Simulation summary

PET-MAD-S 1.6 (machine-learned potential) predicts that rhombohedral MgHfF₆ in No. 148 (keeping the MgTiF₆ lattice) (remark: without LO-TO splitting) has a highest optical phonon frequency at Γ of 644 1/cm.

HSE06 predicts that AlBNAs in Pmm2 (remark: without LO-TO splitting) has a highest optical phonon frequency at Γ of 878 1/cm.

MACE-MPA-0 (machine-learned potential) gives hexagonal Gd₂O₃ in No. 164 (under +2.25% shear between [11̄00] and [0001]) (remark: without LO-TO splitting) a highest optical phonon frequency at Γ of 457 1/cm. When unstrained Gd2O3 (Ia-3) is measured, the highest zone-centre phonon is 569 cm⁻¹ (powder, Raman).

PBEsol predicts that ScLa2Al2 in Cmmm (remark: without LO-TO splitting) has a highest optical phonon frequency at Γ of 287 1/cm.

HSE06 gives triclinic In₄S₂Te₃Se in No. 1 (biaxially strained by +2% in the (010) plane, cell otherwise fixed) (remark: without LO-TO splitting) a highest optical phonon frequency at Γ of 342 1/cm.

r2SCAN gives tetragonal Ni₇Al in No. 139 (biaxially strained by +1.5% in the (100) plane) (remark: without LO-TO splitting) a highest optical phonon frequency at Γ of 339 1/cm.

HISS predicts that trigonal YSc₃In₂N₆ in No. 156 (remark: without LO-TO splitting) has a highest optical phonon frequency at Γ of 688 1/cm.

r2SCAN gives tetragonal Hg₄SSeTe₂ in No. 121 ([110] axis strained uniaxially by -2.4%) (remark: without LO-TO splitting) a highest optical phonon frequency at Γ of 233 1/cm.

PBEsol+D3(BJ) predicts that cubic GaBi in No. 225 (remark: without LO-TO splitting) has a highest optical phonon frequency at Γ of 129 1/cm.

PET-OMat-S (machine-learned potential) gives ScRhPt2 in P4/mmm (+1% uniaxial strain along [100]) (remark: without LO-TO splitting) a highest optical phonon frequency at Γ of 233 1/cm.

MACE-MPA-0 (machine-learned potential) gives orthorhombic ordered Co₂Si₀.₅Ge₀.₅ in No. 74 (remark: without LO-TO splitting) a highest optical phonon frequency at Γ of 396 1/cm.

PBEsol predicts that cubic LiRh₂Sn in No. 225 (remark: without LO-TO splitting) has a highest optical phonon frequency at Γ of 405 1/cm.